crystal, space group, case, expt., theory, remark, result
sodium lanthanum thallium iodide Na2LaTlI6, R3, -, -, PBEsol, -, hole mass (harmonic mean over directions) 1.646 m_e; shear modulus (Hill average) 3.79 GPa; Young's modulus (Hill average) 10.38 GPa; elastic constant C11 17.58 GPa; elastic constant C12 11.27 GPa
potassium lanthanum zirconium oxide KLaZr2O6, P4/mmm, -, -, mBEEF, -, formation energy -3.51 eV per atom
silver zinc scandium selenide AgZnScSe3, Cm, -, -, r2SCAN, -, formation energy -1.02 eV per atom
YScZn2 intermetallic, P4/mmm, -, -, PBEsol, -, "resistivity times mean free path, ρλ (mean over directions) 13.88 10⁻¹⁶ Ω m²; resistivity times mean free path, ρλ (in the basal plane) 11.50 10⁻¹⁶ Ω m²; Poisson's ratio (Hill average) 0.272; longitudinal speed of sound in a polycrystal 4.800 km/s; transverse speed of sound in a polycrystal 2.684 km/s; elastic Debye temperature 328.5 K"
ordered Ta0.25Nb0.75Se2, R3m, -, -, rVV10, doubtful: the cell and its end members may not have kept one structure, energy of mixing from TaSe2 and NbSe2 in the R3m structure -2.498 meV/atom
CsKPb2O3, C2, -, -, r2SCAN+rVV10, -, hole mass (harmonic mean over directions) 0.361 m_e; energy of mixing from K2Pb2O3 and Cs2Pb2O3 in the I213 structure 19.20 meV/atom
Ni2Au intermetallic, I4/mmm, -, -, AM05, -, density of states within about 0.2 eV of the Fermi level 1.545 states/eV per atom; mean Fermi velocity 2.216 10⁵ m/s; spin polarisation near the Fermi level -75.88 %; largest spin moment on one atom 0.530 μB
NiAu4Cu2 intermetallic, I4/mmm, -, -, PBEsol, -, elastic constant C33 166.7 GPa; elastic constant C44 76.79 GPa; Poisson's ratio (Hill average) 0.355; longitudinal speed of sound in a polycrystal 3.900 km/s; transverse speed of sound in a polycrystal 1.847 km/s; elastic Debye temperature 248.5 K
Nb4TiMo3 intermetallic, P4/mmm, -, -, r2SCAN, -, resistivity from phonons at 300 K (in the basal plane) 26.43 μΩ cm; resistivity from phonons at 300 K (along c) 48.51 μΩ cm; electron-phonon coupling constant λ 1.185; electrons' mean free path at 300 K 2.984 nm
hexagonal LiO, P63/mmc, -, "a = 3.142, c = 7.65 Å (experimental geometry quoted from Föppl), density 2.3 g/cm³", r2SCAN, -, lattice constant a 3.112 Å; lattice constant c 7.595 Å; density 2.392 g/cm³; mean distance to the nearest neighbour 1.783 Å; shortest distance from O to its first shell of neighbours 1.528 Å; longest distance from O to its first shell of neighbours 1.528 Å
Ti2ZnNi3Al2 intermetallic, P-4m2, -, -, PBEsol, -, formation energy -0.54 eV per atom
ordered Au2SnSe1.5S0.5Te, P1, -, -, r2SCAN0, -, calculated smallest direct gap 2.358 eV
NiSi, C2/m, -, -, PBEsol, -, density of states within about 0.2 eV of the Fermi level 0.402 states/eV per atom; mean Fermi velocity 7.723 10⁵ m/s
InGaAl2N4, R3m, -, -, PBEsol, doubtful, mean electronic relative permittivity 5.923; long-wavelength refractive index (mean over directions) 2.434
CdZn4Se4Te, Imm2, -, -, TM, -, hole mass (harmonic mean over directions) 0.566 m_e
lutetium tungsten nitride LuWN3, P2_1/m, -, -, r2SCAN, -, formation energy -1.19 eV per atom
Ru5Cu3 intermetallic, P-6m2, on the lattice of Ru5Pt3, -, PBEsol, -, resistivity from phonons at 300 K (in the basal plane) 13.45 μΩ cm; resistivity from phonons at 300 K (along c) 29.87 μΩ cm; electron-phonon coupling constant λ 0.483; electrons' mean free path at 300 K 5.013 nm
Os2YGeAs, I4mm, -, -, MACE-MPA-0 (machine-learned potential), -, elastic constant C44 37.68 GPa; Poisson's ratio (Hill average) 0.330; longitudinal speed of sound in a polycrystal 4.351 km/s; transverse speed of sound in a polycrystal 2.193 km/s; elastic Debye temperature 279.7 K
Li2CdSiSe4, I-4, -, -, HSE06, -, calculated band gap 3.44 eV
MnCu2GeS2Te2, Fmm2, -, -, LDA, -, net magnetic moment 0.61 μB per atom
ordered Hg0.6Cd0.4Se, R3m, on the lattice of Hg3Zn2Se5, -, r2SCAN, -, mean distance to the nearest neighbour 2.584 Å; mean distance from the Cd site to its 4 nearest neighbours 2.579 Å
TiNbZn2 intermetallic, P4/mmm, -1% uniaxial strain along [100], -, HSE12, -, calculated band gap 0.00 eV
ordered Hg0.75Zn0.25Te, Pm, -, -, HISS, -, mean electron effective mass 0.05 electron masses
Ca2GaSn intermetallic, Amm2, -, -, PBEsol+SOC, -, density of states within about 0.2 eV of the Fermi level 0.344 states/eV per atom; mean Fermi velocity 4.294 10⁵ m/s
Ba2RuRhSn2 intermetallic, P-4m2, -, -, PET-MAD-S 1.6 (machine-learned potential), without LO-TO splitting, highest zone-center phonon frequency 192 cm⁻¹
KScGeBr3Cl3, P1, -, -, MVS, -, calculated band gap 3.19 eV
strontium lutetium oxide Sr3Lu4O9, R32, -, -, PBEsol, -, lowest optical phonon at the zone centre (negative if imaginary) -48.59 cm⁻¹; mean electronic relative permittivity 4.113; long-wavelength refractive index (mean over directions) 2.028; birefringence (extraordinary less ordinary index) 0.040
Sb3AlNAs3, Cm, +1.5% biaxial strain in the (001) plane, -, r2SCAN, doubtful: it relaxed to a cell whose proportions differ from the given one's by over 8%, lowest optical phonon at the zone centre (negative if imaginary) 29.56 cm⁻¹
Au2AsPO8, C2, -, -, SevenNet-0 (machine-learned potential), -, transverse speed of sound in a polycrystal 1.534 km/s; elastic Debye temperature 203.0 K
calcium yttrium fluoride CaY2F8, C2/m, -, -, HSE06, -, mean distance from the Ca site to its 6 nearest neighbours 2.273 Å
Ca2Rh3Al intermetallic, R-3m, -, -, WC, -, density of states within about 0.2 eV of the Fermi level 0.516 states/eV per atom
gallium aluminum nitride GaAl5N6, P31m, -, -, PBEsol, -, long-wavelength refractive index (mean over directions) 2.178; birefringence (extraordinary less ordinary index) 0.048